DFT results

At the PBEsol level, ordered Mg0.25Hg0.75Se (space group Pm-3m) shows a density of states N(E) averaged over approximately EF ± 0.4 eV of 0.352 states/eV per atom and a maximum zone-centre vibrational frequency of the computational cell of 169.0 1/cm.
According to r2SCAN, Al2GaScN4 (space group P2/m) has a K0 of 247 GPa.
At the BEEF-vdW level, InScSb2Te6 (space group R3m) shows a density of states N(E) averaged over approximately EF ± 0.2 eV of 0.193 states/eV per atom.
According to CAM-B3LYP, InBiPb2S5 (space group Cmc2_1) (same cell size and shape as Ba2BiInS5) has a calculated minimum direct energy gap of 5.180 eV.
According to r2SCAN, BeRb4P2 (space group R-3m) has an a-axis lattice constant of 5.827 Å, a c-axis lattice parameter of 25.89 Å, a crystal density of 2.701 g cm⁻³ and a mean nearest-neighbour distance of 2.826 Å.
At the r2SCAN+rVV10 level, Sc3Si (space group P63/mmc) shows a density of states N(E) averaged over approximately EF ± 0.2 eV of 1.375 states/eV per atom.
At the vdW-DF level, Ga2Ir2Sc (space group I4/mmm) shows a lowest zone-centre optic mode frequency (negative when imaginary) of 55.29 1/cm.
According to HSE06, Pd4LuLaBa2P4 (space group C2/m) has a calculated band gap of 0.00 eV.
At the SCAN+rVV10 level, PtHfSi (space group P6_3mc) shows an average volume per atom of 16.3 A^3/atom. As measured, PtHfSi (Pnma) has a volume of 15.91 Å³/atom (diffraction).
According to rMS-RPBEl, LiIr2 (space group Fd-3m) has a formation energy from the elements of 0.20 eV per atom.
According to r2SCAN, AlZnCuTi (space group Pmmm) (same cell size and shape as TiAuZnAl) has a mean nearest-neighbour distance of 2.788 Å and an average nearest-neighbor distance at the 12-coordinate Cu site of 2.804 Å.
At the PBEsol level, infinite-layer CuBaO2 shows a lowest zone-centre optic mode frequency (negative when imaginary) of 135.1 1/cm.
According to LDA, MgYScAl (space group F-43m) has a lowest zone-centre optic mode frequency (negative when imaginary) of 188.9 1/cm.
At the SCAN level, CuNiSrSi (space group R3m) shows a formation energy from the elements of -0.41 eV per atom.
According to optPBE-vdW, Ni4Sr3BaSi4 (space group I4mm) (under biaxial strain of +2.25% in the (100) plane, other dimensions fixed) has a calculated band gap of 0.00 eV.
According to rev-vdW-DF2, ordered Sn0.4Ge0.6 (space group R3m) has a density of states N(E) averaged over approximately EF ± 0.4 eV of 0.104 states/eV per atom.